TaNbN<sub>2</sub> (space group Cm, #8) / DFT (PBE) / ΔH<sub>f</sub>: -0.95 eV atom⁻¹
CuInO3 (space group R3m) / DFT (PBEsol) / cell parameter a: 3.400 angstrom / cell length c: 16.96 angstrom / theoretical density: 6.639 g/cm³ / mean nearest-neighbor separation: 1.940 angstrom / shortest In–neighbor distance in the first coordination shell: 2.156 angstrom / longest In bond length in the first coordination shell: 2.223 angstrom
Ru<sub>2</sub>FePb (space group Fm-3m, #225) / DFT (PBE) / largest atomic spin magnetic moment: 3.123 Bohr magnetons / polycrystalline Poisson's ratio ν (Hill average): 0.333 / polycrystalline longitudinal sound velocity: 4.743 km s⁻¹ / aggregate shear-wave velocity V<sub>S</sub>: 2.374 km s⁻¹ / θ<sub>D</sub> from elastic constants: 316.5 K
Na<sub>2</sub>H<sub>4</sub>NiSe<sub>2</sub>O<sub>10</sub> (space group P-1, #2), (100) biaxial strain, ε<sub>∥</sub> = +2%, ε<sub>⊥</sub> = 0 / r²SCAN0 / largest atomic spin magnetic moment: 1.801 Bohr magnetons
ScAl2N3 (space group Cm), +1.2% uniaxial strain along [100] / DFT (PBE) / energy relative to the unstrained structure: 0.972 meV/atom / uniaxial stress σ (positive in tension): 2.266 GPa
Eu<sub>3</sub>PdNiAg (space group P2<sub>1</sub>/m, #11) / PBE+U / volume per atom: 26.9 A^3/atom
BaSr2O3 (space group P-3m1), P-3m1 order with 17% unlike pairs / SevenNet-l3i5 (machine-learned potential) / total energy with respect to the P-3m1 configuration with 33% unlike-atom pairs: -1.169 meV/atom
NbW2Si6 (space group Fmmm), +2% uniaxial strain along [001] / DFT (PBEsol) / near-Fermi-level density of states (DOS, window half-width ≈ 0.2 eV): 0.272 states/eV per atom / energy relative to the unstrained structure: 7.120 meV/atom / uniaxial stress σ (positive in tension): 8.413 GPa
WMo<sub>3</sub>S<sub>8</sub> (space group Pmm2, #25), +3% equibiaxial strain in (010) / GFN1-xTB (tight binding) (remark: doubtful: it relaxed to a cell whose proportions differ from the given one's by over 8%) / CBM effective mass: 0.77 m₀
InAl<sub>3</sub>As<sub>4</sub> (space group Amm2, #38), using the GaAl<sub>3</sub>As<sub>4</sub> cell parameters / DFT-LDA / calculated direct band gap: 1.154 eV
Ge<sub>3</sub>Si<sub>7</sub> (space group R3m, #160), (0001) biaxial strain, ε<sub>∥</sub> = +3%, ε<sub>⊥</sub> = 0 / GFN1-xTB (tight binding) / calculated direct band gap: 0.965 eV
alpha-Sn (space group Fd-3m, #227), under uniaxial strain of +0.8% in the [001] direction / LDA (VWN)+SOC / near-Fermi-level density of states (DOS, window half-width ≈ 0.2 eV): 0.106 states/eV per atom
cubic perovskite YAlO<sub>3</sub> / RPBE / volume per atom: 10.4 A^3/atom; vs experiment: YAlO3 (P63/mmc): volume = 12.34 Å³/atom (diffraction)
Ta2MoRu3Si3 (space group Amm2) / DFT (PBEsol) / near-Fermi-level density of states (DOS, window half-width ≈ 0.2 eV): 0.668 states/eV per atom
BAs (space group Fmm2, #42) / GFN1-xTB (tight binding) / volume per atom: 17.6 A^3/atom; vs experiment: BAs (F-43m): volume = 13.63 Å³/atom (diffraction)
Au<sub>2</sub>NiF<sub>5</sub> (space group Cmcm, #63) / PBE+U / magnetization M: 0.00 μ_B/atom
Ge<sub>5</sub>C<sub>7</sub> (space group P3m1, #156), pressurized to 4 GPa / rVV10 / volume per atom: 11.5 A^3/atom
WNb<sub>2</sub>C<sub>3</sub> (space group P-3m1, #164) / LDA (VWN) / near-Fermi-level density of states (DOS, window half-width ≈ 0.2 eV): 0.413 states/eV per atom
GaAl<sub>6</sub>As<sub>6</sub>Sb (space group R3m, #160), -1% equibiaxial strain in (0001) / PET-OMat-S+D3(BJ) (machine-learned potential) / volume per atom: 23.3 A^3/atom
α-GeTe, pressurized to 1.5 GPa / DFT (PBEsol) / relative volume change: -3.052 %
MnFeNi<sub>2</sub> (space group Cmmm, #65), (100) biaxial strain, ε<sub>∥</sub> = +2.4%, ε<sub>⊥</sub> = 0 / DFT (PBEsol) / mean nearest-neighbor separation: 2.471 angstrom / shortest Mn–neighbor distance in the first coordination shell: 2.471 angstrom / longest Mn bond length in the first coordination shell: 2.533 angstrom
Ni<sub>4</sub>Si<sub>3</sub>Ge (space group Pm, #6), -1.2% equibiaxial strain in (010) / DFT (PBE) / calculated VBM–CBM gap: 0.00 eV
HfPtGe<sub>2</sub> (space group Pmn2<sub>1</sub>, #31), (001) biaxial strain, ε<sub>∥</sub> = +2%, ε<sub>⊥</sub> = 0 / r2SCAN meta-GGA / near-Fermi-level density of states (DOS, window half-width ≈ 0.2 eV): 0.360 states/eV per atom / energy relative to the unstrained structure: 12.36 meV/atom / direction-averaged in-plane stress σ<sub>ip</sub> (positive for tension): 5.487 GPa
NiO (space group P4/nmm, #129) / vdW-DF2 / calculated VBM–CBM gap: 0.00 eV; vs experiment: NiO (rock-salt): band gap = 4.0 eV (approximate)